MgTi5Al2 (space group #65) by MACE-MPA-0 (machine-learned potential) -> cell volume per atom 17 A^3/atom
Hf2ZrSiO8 (space group I-4) by DFT-LDA (remark: doubtful: it includes the strain energy of another functional's geometry) -> E_f -3.7 eV atom⁻¹
ZrSi2C3 (space group #44), -3.6% biaxial strain in the (100) plane, other dimensions held by PBEsol+SOC (remark: doubtful: the gap is so narrow that the bands may be crossed or inverted) -> theoretical minimum direct band gap 0.095 eV
Ca4AlCo3O10 (space group Cm) by HSE06 hybrid DFT (remark: doubtful: it includes the strain energy of another functional's geometry) -> E_f -2.3 eV atom⁻¹
MgLa2SiO6 (space group #148) by DFT (PBEsol) -> bulk modulus 176 GPa
B1 ScSe, -0.75% biaxial strain in the (110) plane by SevenNet-l3i5 (machine-learned potential) -> strain energy Es 0.808 meV/atom, mean in-plane normal stress in the tension-positive convention -0.846 GPa
Ta2Se (space group #129) by DFT (PBEsol) -> cell volume per atom 19 A^3/atom; vs expt.: volume 18.67 Å³/atom (diffraction)
Ti5VC3N3 (space group #156) by r2SCAN+SOC -> E_f -1.4 eV atom⁻¹
BaAl2Se4 (space group #97) by r2SCAN meta-GGA (remark: without LO-TO splitting) -> top zone-centre optical mode 429 1/cm
La2PtPdP2 (space group #187) by SOGGA -> cell volume per atom 20 A^3/atom
Tl2AlH5 (space group P4/mmm) by DFT (PBEsol) -> E_f 0.2 eV atom⁻¹
Hg2As3Br (space group C2/c) by PET-MAD-S 1.6+D3(BJ) (machine-learned potential) -> mean phonon thermal conductivity κph at a temperature of 300 K 1.254 W/m-K, average lattice thermal conductivity of the isotopically pure crystal at 300 K 1.256 W/m-K
Y2ZnAl (space group #225) by DFT (PBEsol) -> E_f -0.4 eV atom⁻¹
BaPt2Sn2 (space group #139) by r2SCAN meta-GGA -> cell volume per atom 25 A^3/atom
rutile IrO2, -3.6% biaxial strain in the (110) plane by r2SCAN meta-GGA -> cell volume per atom 10 A^3/atom; vs expt.: unstrained IrO2 (P42/mnm): volume 10.68 Å³/atom (diffraction)
ordered In0.6Al0.4P0.2Sb0.8 (space group #160), +3% biaxial strain in the (0001) plane, other dimensions held by PET-OMat-S (machine-learned potential) (remark: without LO-TO splitting) -> top zone-centre optical mode 387 1/cm